MnFeNi6 [P4/mmm], +1.6% [001] uniaxial strain by WC -> density of states within about 0.2 eV of the Fermi level 0.757 states/eV per atom, spin polarisation near the Fermi level -36.70 %, largest spin moment on one atom 3.295 μB
Zn5SeTe4 [R3m] by DFT-PBEsol -> volume 26.8 Å³ per atom
rhombohedral Al4C3 [R-3m], +3% biaxial strain in the (0001) plane by DFT-r2SCAN -> volume 12.0 Å³ per atom [experiment: unstrained Al4C3 (R-3m): volume 11.42 Å³/atom (diffraction)]
W2MnB2 [P4/mbm] by DFT-PBEsol -> volume 10.4 Å³ per atom [experiment: volume 10.58 Å³/atom (diffraction)]